DFT results

Ni3CaO6 [No. 12] by r²SCAN+U => calculated energy band gap 0.9 eV
GaBiO3 [No. 8] by r²SCAN+rVV10 => theoretical density 8.49 g/cm³, E_coh 4.57 eV per atom
TiCaNa2O4 [No. 31] by r²SCAN+U => volume per atom 15 Å3/atom
Co9Fe3Ti4 [No. 221] by r2SCAN meta-GGA => net magnetization 1.3 Bohr magnetons per atom
Pt2Y3P2 [No. 166] by r²SCAN+rVV10 => site magnetic moment (max.) 0.11 μ_B, saturation magnetization 0.00 T, absolute spin polarisation at the Fermi level 0.0 %, energy of the lowest non-ferromagnetic order relative to the ferromagnetic state -5 meV per magnetic atom
GdNaBr3Cl [No. 2] by r²SCAN+rVV10 => enthalpy of formation -2.1 eV per atom
Cu2TiSc [No. 123] by DFT (PBE) => theoretical density 5.73 g/cm³, E_coh 4.27 eV per atom, density of states at the Fermi level 0.82 per eV per atom
Bi4GeTe7 [No. 164] by r²SCAN+rVV10 => theoretical density 7.44 g/cm³, E_compound − E_competing phases 11 meV per atom, E_coh 2.87 eV per atom [experiment: density 7.61 g/cm³ (hexagonal)]
ZrNi4Zn [F-43m] by r2SCAN meta-GGA => theoretical density 8.60 g/cm³, E_coh 4.70 eV per atom, density of states at the Fermi level 0.572 per eV per atom
orthorhombic NiEuO3 perovskite by DFT (PBE) => rigidity modulus 55 GPa, Young's modulus E 147 GPa
BeIF [No. 14] by an optimally tuned hybrid (PBE-based) => tuned short-range exact-exchange mixing parameter 51.1 %, mean-square spread of the Wannier orbital chosen for optimal tuning 2.28 Å²
Ni10Na3O20 [No. 10] by r²SCAN+rVV10 => enthalpy of formation -1.2 eV per atom
CsReF6 [P-1] by r2SCAN meta-GGA => calculated smallest valence-to-conduction band separation at the same k-point 0.52 eV
FeBa3O5 [No. 62] by r²SCAN+U => net magnetization 0.0 Bohr magnetons per atom
ThTe2I2 [No. 12] by r²SCAN+rVV10 => volume per atom 40 Å3/atom [experiment: volume 39.44 Å³/atom (diffraction)]
Co3O4 [Fd-3m], double counting: following, kelvin: 600 by PBEsol+DMFT at 600 K => proportion of states on the magnetic ions at that gap's poorer edge 0.0 %
K3LiPt2O6 [C2/m] by DFT (PBE) => volume per atom 13 Å3/atom
cubic magnesium dioxide by r2SCAN meta-GGA (remark: the crystal is unstable) => decomposition energy per O2 released -0.67 eV per molecule
FeMnLiO3 [No. 20] by HSE06 hybrid DFT => volume per atom 12 Å3/atom
FeVMoO7 [Cc] by r²SCAN+U => site magnetic moment (max.) 3.98 μ_B, saturation magnetization 0.00 T, energy of the lowest non-ferromagnetic order relative to the ferromagnetic state -3 meV per magnetic atom [experiment: FeVMoO7 (P-1): ordered moment 4 μB (for Fe, at 4 K, by neutron diffraction)]
OsLaBa2O6 [No. 148] by r2SCAN meta-GGA => theoretical density 7.35 g/cm³, E_compound − E_competing phases -42 meV per atom, E_coh 5.99 eV per atom
cubic potassium silicofluoride by DD-r²SCANH => calculated energy band gap 14.4 eV [experiment: optical gap 9.6 eV (powder, 7.3 K, exciton peak in synchrotron VUV luminescence excitation spectrum)]
Fe2CsO4 [No. 190] by r²SCAN+U => site magnetic moment (max.) 3.41 μ_B, saturation magnetization 0.00 T, energy of the lowest non-ferromagnetic order relative to the ferromagnetic state -172 meV per magnetic atom
Fe5AgO8 [No. 166] by r²SCAN+U => theoretical density 5.47 g/cm³, E_compound − E_competing phases 135 meV per atom
Sr2CuUO6 [P2/m] by r²SCAN+U => theoretical density 6.92 g/cm³, E_compound − E_competing phases 94 meV per atom
Cd2YCsTe4 [No. 156] by r2SCAN meta-GGA => net magnetization 0.0 Bohr magnetons per atom
Mn2HfSi2 [No. 139] by r2SCAN meta-GGA => site magnetic moment (max.) 2.26 μ_B, saturation magnetization 0.71 T, absolute spin polarisation at the Fermi level 10 %, energy of the lowest non-ferromagnetic order relative to the ferromagnetic state 21 meV per magnetic atom
Rb3YF6 [Fm-3m] by DFT (PBE) => theoretical density 3.33 g/cm³, E_compound − E_competing phases 49 meV per atom, E_coh 4.62 eV per atom
Bi3O4HS [No. 12] by r²SCAN+rVV10 => theoretical density 8.72 g/cm³, E_compound − E_competing phases 7 meV per atom, E_coh 3.88 eV per atom
Y2PF2 [R-3m] by r²SCAN+rVV10 => enthalpy of formation -2.9 eV per atom
CoThB4 [No. 65] by r2SCAN meta-GGA => site magnetic moment (max.) 1.40 μ_B, saturation magnetization 0.00 T, absolute spin polarisation at the Fermi level 0.0 %, energy of the lowest non-ferromagnetic order relative to the ferromagnetic state -45 meV per magnetic atom
Cr4InCuSe8 [No. 216] by r2SCAN meta-GGA => site magnetic moment (max.) 2.94 μ_B, saturation magnetization 0.46 T